Calculated properties

- AgFr2AsBr6 [No. 225]: PBEsol computed widest gap near the Fermi level 0.586 eV, computed gap between filled and empty levels 0.586 eV
- Ta-Nb-Co compound Ta3NbCo12 [No. 187]: r2SCAN density of states within about 0.4 eV of the Fermi level 0.871 states/eV per atom
- NbMoSe4 (niobium molybdenum selenide) [No. 12]: LDA density of states within about 0.4 eV of the Fermi level 0.576 states/eV per atom
- AgInTe2 [I-42d], Al substituting for In, 10% Al: SCAN0 computed widest gap near the Fermi level 1.923 eV, computed gap between filled and empty levels 1.923 eV [lab value: undoped AgInTe2 (chalcopyrite, I-42d): band gap 0.96 eV]
- Nb-V-Mo compound NbV2Mo [No. 123]: PBEsol bulk modulus 209 GPa
- YSi2 (yttrium disilicide) [No. 191], Si-site Mg, 1-in-16 replacement: r2SCAN lattice constant a 4.120 Å, lattice constant c 3.978 Å, mean distance from the doped site to its 3 nearest neighbours 2.474 Å, change in volume per atom 1.863 %
- PtMo3Se3STe4 [No. 8]: PET-MAD-S 1.6 (machine-learned potential) shear modulus (Hill average) 31.25 GPa, Young's modulus (Hill average) 80.51 GPa, highest zone-centre vibration of the computed cell 412.2 cm⁻¹, energy of mixing from Mo3PtS4Te4 and Mo3PtSe4Te4 in the R3m structure 0.892 meV/atom, Poisson's ratio (Hill average) 0.288, longitudinal speed of sound in a polycrystal 3.725 km/s
- MgVI4 (magnesium vanadium iodide) [No. 166], Mg-site Sr, 1-in-4 replacement: rVV10 substitution energy -1.45 eV
- tetragonal hafnium(IV) oxide, Hf-site Te, 1-in-16 replacement: HSE06 lattice constant a 3.586 Å, lattice constant c 5.193 Å, mean distance from the doped site to its 4 nearest neighbours 2.147 Å, change in volume per atom 0.669 %
- MgZn3S4 [Cm], (010) surface, 5.8 Å film: SG4 computed smallest direct gap 2.869 eV [lab value: Zn0.75Mg0.25S (alloy, P63mc): band gap 3.95 eV (film, 300 K, optical transmission)]
- Cd2Zn3SSe4 [C2], (100) surface, 13.7 Å film: HSE06 mean distance to the nearest neighbour 2.426 Å, distance between the film's outermost nuclei 13.28 Å, shortest distance between two atoms 2.285 Å
- HfZr4TiSi4 (hafnium zirconium titanium silicide) [No. 83]: LDA density of states within about 0.4 eV of the Fermi level 0.793 states/eV per atom
- Zn2WMoN4 (zinc tungsten molybdenum nitride) [No. 187], (11-20) slab, 5.8 Å thick layer: HSE06 (remark: doubtful: the run may have ended in a false, metastable or unconverged electronic or spin state) computed band gap 0.00 eV
- AgGaTe2 [P21/c], (010) surface, 4.1 Å film: SOGGA (remark: doubtful: it includes the strain energy of another functional's geometry) surface energy 0.26 J/m²
- Hf2TaNbN2 [P4mm]: HSE06 computed band gap 0.00 eV
- ZrHf4S9Se [No. 156], neutral native Hf interstitial, supercell size: 60 atoms: PBEsol (remark: doubtful) net spin moment of the cell 0.000 μB
- Y2Sc3AlN6 [C2], Cd substituting for Sc (site 2 of 3), 1 in 9: r²SCAN+SOC substitution energy 5.81 eV
- Mo-Ir-Ni compound Mo5Ir4Ni [No. 123], (101) slab, 10.8 Å thick layer: PBEsol surface energy 3.34 J/m²
- Ti5GeSi2 [No. 69], Si-site Sn, 1-in-8 replacement: PET-OMat-S (machine-learned potential) substitution energy 1.88 eV
- Sr-Ag-Pt compound Sr12Ag3Pt [No. 148]: SG4 density of states within about 0.4 eV of the Fermi level 0.837 states/eV per atom
- B2 RuTi [No. 221], Ti-site Ni, 1-in-16 replacement: r²SCAN+rVV10 density of states within about 0.4 eV of the Fermi level 0.355 states/eV per atom, spin polarisation near the Fermi level -20.57 %, net spin moment of the cell 2.201 μB, largest spin moment on one atom 1.054 μB
- InGaO2 (indium gallium oxide) [No. 166], (11-20) slab, 6.0 Å thick layer: HISS ionization potential 4.55 eV
- LaAuCu2 [Cmcm]: AM05 density of states within about 0.4 eV of the Fermi level 0.544 states/eV per atom
- HfZrTi6Mn4 [I4/mmm]: BEEF-vdW density of states within about 0.4 eV of the Fermi level 1.284 states/eV per atom, energy of mixing from ZrTi3Mn2 and HfTi3Mn2 in the P4/mmm structure -0.488 meV/atom
- SrCuF4 (strontium copper fluoride) [No. 140], neutral F monovacancy, supercell size: 24 atoms: PBEsol net spin moment of the cell 3 μB, largest spin moment on one atom 0.657 μB
- V-Fe-Pt compound VFePt2 [No. 59]: SevenNet-0 (machine-learned potential) volume 14.1 Å³ per atom
- Ir-Co-Ni compound IrCo4Ni2 [No. 160], (11-20) slab, 3.8 Å thick layer: PBEsol density of states within about 0.2 eV of the Fermi level 1.489 states/eV per atom, spin polarisation near the Fermi level -51.50 %, largest spin moment on one atom 1.947 μB
- In2PbF4 (indium lead fluoride) [No. 139], sheet, N = 3 layers: r²SCAN+rVV10 ionization potential 4.73 eV
- Pd-Ag-Cu-Sn compound Pd2AgCu9Sn4 [No. 6]: r2SCAN density of states within about 0.4 eV of the Fermi level 0.284 states/eV per atom
- Ca-Y-Pd-Al compound CaYPd4Al2 [No. 187], Y-site Ta, 1-in-4 replacement: OFR2 density of states within about 0.4 eV of the Fermi level 0.521 states/eV per atom
- V-Co-Pd compound V2CoPd [No. 123], (110) slab, 5.5 Å thick layer: MS-PBEl density of states within about 0.2 eV of the Fermi level 1.046 states/eV per atom
- Ti-Fe-Au compound TiFe4Au [No. 216], neutral Au monovacancy, supercell size: 24 atoms: r2SCAN (remark: doubtful) density of states within about 0.4 eV of the Fermi level 0.653 states/eV per atom, spin polarisation near the Fermi level -56.47 %, net spin moment of the cell 35.21 μB, largest spin moment on one atom 2.721 μB